First-principles data

## Rb4 Se1 Te1 (R-3m), -1.2% biaxial strain in the (11-20) plane
HSE06 results
calculated band gap E_g: 2.58 eV

## C1 N3 Nb2 Zr2 (P4mm)
HSEsol results
calculated band gap E_g: 0.00 eV

## TiNb2Ni3 (P4/mmm)
GGA-PBEsol results
density of states within about 0.4 eV of the Fermi energy: 1.039 states/eV per atom
maximum zone-centre phonon frequency ω_max of the modelled cell: 314.5 1/cm

## O2 Ti3 V1 Zr2 (Imm2), -3.6% uniaxial strain along [010], other dimensions held
r²SCAN results
avg. NN distance r_NN: 2.116 angstrom
minimum first-shell coordination distance d_min of Zr: 2.317 angstrom
maximum first-shell Zr–neighbour separation r_max: 2.317 angstrom

## Ag8 Co1 Cu1 (Cmmm), on the lattice of CoCuPt8
EAM (force field) results
minimum optical phonon frequency ω_min at the Γ point (imaginary modes negative): 92.60 1/cm

## Ag3 N1 Pd1 (Pm-3m)
GGA-PBEsol results
remark: doubtful
electrical resistivity at 300 K: 20.7 micro-ohm cm

## FeB2 (R-3m)
r²SCAN results
cell volume per atom: 7.5 Å³/atom
experiment: FeB2 (P6/mmm): volume 8.12 Å³/atom (diffraction)

## KNaS (Pnma), on the lattice of KCuS
r²SCAN results
calculated lowest direct bandgap: 2.220 eV

## Fe1 Hf2 Mn3 (R-3m), +1% uniaxial strain along [0001]
vdW-DF-cx results
net spin moment: 0.48 μB per atom

## Ga1 Ge2 Y1 (P4/mmm)
r²SCAN+rVV10 results
density of states within about 0.2 eV of the Fermi energy: 0.343 states/eV per atom

## Au2 Br1 I1 (P-42₁m), +0.5% uniaxial strain along [110]
GW (G0W0 from HSE06) results
calculated band gap E_g: 2.57 eV

## Cd1 Pb1 Se1 Sn2 Te3 (Pmmm)
r²SCAN results
maximum zone-centre phonon frequency ω_max of the modelled cell: 118.9 1/cm

## Ag1 Hf1 Ni1 (I4mm)
PET-OMat-S (machine-learned potential) results
formation energy per atom: -0.26 eV/atom

## tungsten (W), +0.75% uniaxial strain along [110]
GGA-PBEsol results
λ_ep: 0.300
electron mean free path λ (300 K): 17.12 nm
experiment: unstrained W (Im-3m): electron–phonon coupling constant 0.28 (empirical, from tunnelling, Tc and specific heat)

## O8 Pb1 Zr3 (P-43m)
evGW0@r²SCAN results
calculated lowest direct bandgap: 3.787 eV

## Cd1 Mg2 S2 Se2 Zn1 (C2)
GGA-PBEsol results
formation energy per atom: -0.99 eV/atom